TaV2O6(PO4) (P4/n) (temperature: 300) was studied in r2SCAN+U, where its largest eigenvalue of κ<sub>lat</sub> (r2SCAN+U, phonon BTE, T = 300 K) equals 6.11 W/(m·K), its average lattice thermal conductivity of the isotopically pure crystal at room temperature (BTE, r2SCAN+U) equals 4.66 W/(m·K), its r2SCAN+U BTE 4ph share of heat-carrying phonon scattering at room temperature equals 11.0 %, its MFP above which phonons contribute half of κ<sub>L</sub> at room temperature from the Boltzmann transport equation with r²SCAN+U equals 26.7 nm, its BTE-calculated LTC along the a axis at room temperature using r2SCAN+U equals 6.11 W/(m·K) and its b-axis κ<sub>L</sub> at room temperature from the phonon BTE with r2SCAN+U equals 6.11 W/(m·K).

In experiments on CaNb2O6 (Pbcn), the highest zone-centre phonon is 904 cm⁻¹ (powder, FT-Raman at room temperature). calcium metaniobate (Pnma) was studied in r²SCAN (remark: without LO-TO splitting), where its highest optical phonon frequency at Γ equals 874 1/cm.

Within r2SCAN+rVV10, CuNa<sub>2</sub>SbTe<sub>4</sub> (I-42m) is found to have a net magnetic moment μ of 0.00 μB/atom.

Cs<sub>3</sub>P<sub>3</sub>O<sub>2</sub>F<sub>16</sub> (P-1) was studied in r2SCANh, where its net magnetic moment μ equals 0.00 μB/atom.

Ni<sub>3</sub>Mg<sub>2</sub>O<sub>8</sub> (R-3m) was studied in r2SCAN+U, where its bulk modulus B<sub>0</sub> equals 115 GPa.

VBiO<sub>3</sub> (P2<sub>1</sub>/c) was studied in r2SCAN+U, with HSE06's ε∞, where its highest Γ-point phonon frequency including LO–TO splitting equals 650 1/cm and its greatest of the three principal refractive indices equals 2.57.

Within r2SCAN+rVV10, CdCu<sub>2</sub>SiSeS<sub>3</sub> (Cm) is found to have an atomic volume of 19.6 Å³/atom.

ZnBi<sub>2</sub>O<sub>4</sub> (P4/ncc) was studied in r2SCANh, where its heat of formation equals -1.29 eV per atom.

The (112) facet of Mg<sub>2</sub>SeS (P-4m2) was studied in r²SCAN, where its valence band maximum below the vacuum level equals 6.45 eV.

Within PBEsol, Th<sub>4</sub>Nd<sub>3</sub>N<sub>7</sub> (R3) (wavelength: 633, thickness: 10) is found to have an absolute reflectance anisotropy between polarizations at 633 nm of 2 points and a CIELAB a* − b* of 23.

Within rev-vdW-DF2, LaSrKTe<sub>7</sub> (Cmcm) is found to have a net magnetic moment μ of 0.00 μB/atom.

Within r²SCAN, HgGeF<sub>6</sub> (P-1) is found to have a density ρ of 6.65 g cm⁻³, an E<sub>hull</sub> (compound itself excluded from the hull) of 28 meV/atom and an E<sub>coh</sub> per atom of 3.45 eV per atom.

Within HSE06, PdGe<sub>3</sub>O<sub>8</sub> (Cmmm) is found to have an atomic volume of 9.6 Å³/atom.

Within HSE06, PbC<sub>2</sub>NH<sub>8</sub>I<sub>2</sub>Br (P1) is found to have a calculated minimum direct band gap of 2.59 eV.

RhAlSe<sub>3</sub> (R3m) was studied in r2SCAN+rVV10, where its bulk modulus B<sub>0</sub> equals 47 GPa.

Within r2SCAN+rVV10, the (01-15) facet of Po<sub>3</sub>Te<sub>2</sub> (R-3m) is found to have a surface energy of 0.31 J/m².

Within PBEsol, with the gap widened to HSE06's, delafossite silver aluminium oxide (R-3m) (carriers: electrons) is found to have an electronic part of the relative permittivity after widening the bandgap to that of HSE06 of 5.1 and a static dielectric constant with the band gap corrected to the HSE06 value of 9.6.

Within PBEsol, the (111) facet of PtLi<sub>2</sub>Si (P4/mmm) (remark: perhaps lowered by a distortion) is found to have a surface energy of 0.38 J/m².

The (011) facet of Pt<sub>3</sub>Ge<sub>2</sub>Te (Pnma) was studied in r2SCAN+rVV10, where its E<sub>vac</sub> − E<sub>F</sub> equals 4.81 eV.

Within r²SCAN, LiK<sub>8</sub>Te (P3m1) is found to have a phonon-limited resistivity at room temperature along the most conductive direction (r2SCAN) of 5.02 uOhm cm, a resistivity ratio of the least conductive to the most conductive direction at the r2SCAN level of 20.77, an electrical resistivity due to phonon scattering at 77 K, calculated with Ziman's formula and the r2SCAN functional of 1.68 uOhm cm, a phonon-limited temperature coefficient of resistivity α (r2SCAN, 300 K) of 0.340 % per K, a Drude momentum relaxation time at room temperature calculated with r²SCAN of 63.9 fs and an intraband plasma energy at the r2SCAN level of 3.23 eV.

Within r²SCAN, AgCsF<sub>2</sub> (P4/mmm) is found to have an atomic volume of 21.3 Å³/atom.

Within r2SCAN+rVV10, PtPdP<sub>4</sub> (P2<sub>1</sub>/c) is found to have a heat of formation of -0.62 eV per atom.

Ir<sub>4</sub>Si<sub>3</sub>As (Cmc2<sub>1</sub>) was studied in r²SCAN, where its rms Fermi velocity equals 5.81 10⁵ m/s, its unscreened plasma frequency along a equals 5.21 eV, its plasma frequency along the b axis equals 1.90 eV and its ω<sub>p</sub>,c equals 1.64 eV.

Pt<sub>3</sub>Ni<sub>6</sub>Fe<sub>4</sub> (I-43m) was studied in r²SCAN, where its net magnetic moment μ equals 1.37 μB/atom.